Crystal	Space group	Case	observed	Method	Remark	Atomic volume [Å3/atom]
Fe$_{2}$Co$_{2}$Pd$_{4}$As$_{3}$P	Fmm2, no. 42	-	-	PBEsol	-	13
Pb$_{3}$S$_{2}$Se	P6$_{3}$/mmc, no. 194	-	-	PET-OMat-S (machine-learned potential)	-	34
β-Li3N	P63/mmc	-	Li3N (P6/mmm): volume = 11.36 Å³/atom (diffraction)	HSE06	-	8
Pb$_{2}$ZrO$_{2}$Se$_{2}$	I4/mmm, no. 139	+3% strain applied along the [110] axis	-	HSE06	-	21
NaClF	I4/mmm, no. 139	-	-	PBEsol	-	17
TiIr$_{2}$B$_{4}$	Immm, no. 71	-	-	PBEsol	-	9
Hf$_{4}$Zr$_{2}$FeAs$_{2}$	Amm2, no. 38	-1% strain applied along the [010] axis	-	SOGGA	-	18
RhCoAl	Fmmm, no. 69	-	-	SevenNet-0 (machine-learned potential)	doubtful: it relaxed to a cell whose proportions differ from the given one's by over 8%	15
C1 Na4 Se1 Sr1	P-6m2	-	-	MACE-MPA-0 (machine-learned potential)	doubtful: it relaxed to a cell whose proportions differ from the given one's by over 8%	26
hexagonal zirconium monoxide	-	-	ZrO (Fm-3m): volume = 12.33 Å³/atom (diffraction)	CHGNet 0.3.0 (machine-learned potential)	-	13
Hf$_{3}$RhCo$_{4}$Ir$_{4}$	P2/m, no. 10	-	-	r2SCAN	-	15
Ge	R-3m	-	Ge (Fd-3m): volume = 22.63 Å³/atom (diffraction)	HSE06	-	19
BeCd$_{3}$Zn$_{6}$S$_{10}$	Pm, no. 6	-	-	PBEsol	-	20
BaNiPb$_{2}$	Cmcm, no. 63	+0.5% strain applied along the [100] axis	-	HSE03	-	28
CeAgCd$_{2}$	Pm-3m, no. 221	-	-	PBEsol	-	22
SrLi$_{2}$Ag	Cmcm, no. 63	-	-	PET-OMat-S (machine-learned potential)	-	26